Simulation summary

compound; space group; system; functional; remark; result; experiment
Hf2S; P63/mmc; Au_Hf defect, 1 in every 16 substituted; HSE06; -; energy of substitution 1.22 eV; -
NaH3N2C2O3; P21/m; As_O defect (site 1 of 3), 1 in every 12 substituted; HSE06; -; "calculated maximum gap around the Fermi energy 1.571 eV; calculated occupied-unoccupied gap 1.571 eV; total spin moment per cell 1 μB; largest on-site spin moment 0.244 μB"; -
NbWSi2C4; P3m1; (11-20) surface, 6.3 Å film; HISS; -; DOS within ~0.2 eV of E_F 0.136 states/eV per atom; -
CuIn2Sb2; P21/c; -; OFR2; -; DOS within ~0.2 eV of E_F 0.357 states/eV per atom; -
LaY3Cu4S4Te4; P1; -; PET-MAD-S 1.6+D3(BJ) (machine-learned potential); -; "polycrystalline shear wave velocity 2.103 km/s; Debye temperature from elastic constants 251.3 K"; -
Hf2PtGa2; C2/m; -; r2SCAN; -; DOS within ~0.2 eV of E_F 0.636 states/eV per atom; -
LaNiO6I (11-20); P312; 10.4 Å thin film; LDA; -; calculated band gap 0.25 eV; -
TiSn4S5Se5; Cm; free-standing 2D crystal, thickness 1 layer; LDA; -; formation energy from the elements -0.50 eV/atom; -
ordered W2.5Mo2.5Ge3; P1; W_Mo (q = 0) defect (6-fold site), 32-atom simulation cell, with respect to the elemental phases; r²SCAN+SOC; doubtful: it includes the strain energy of another functional's geometry; E_form 0.49 eV; -
Cd3ZnSTe3; Amm2; -; BLYP; -; calculated occupied-unoccupied gap 0.089 eV; -
MgRhPtAl; F-43m; Fe_Rh defect, 1 in every 8 substituted; PBEsol; doubtful; DOS within ~0.4 eV of E_F 0.374 states/eV per atom; -
VAu8 (001); I4/mmm; 4.0 Å thin film; r2SCAN; "not the ground state; doubtful"; "DOS within ~0.2 eV of E_F 0.292 states/eV per atom; spin polarization near the Fermi level -24.88 %"; -
NaCa3Ta4N8; R-3m; -; PET-MAD-S 1.6 (machine-learned potential); -; Debye temperature from elastic constants 570.5 K; -
Fe3Sn; P63/mmc; -; r2SCAN; -; "DOS within ~0.4 eV of E_F 0.517 states/eV per atom; spin polarization near the Fermi level -25.86 %; largest on-site spin moment 2.599 μB"; ordered moment = 2.27 μB (single crystal, for Fe, 2 K, SQUID saturation magnetisation per Fe)
NbAu4; I4/mmm; -; rev-vdW-DF2; -; DOS within ~0.2 eV of E_F 0.513 states/eV per atom; -
HfTiN2; C2/m; (100) surface, 9.3 Å film; PBEsol; -; work function φ 3.48 eV; -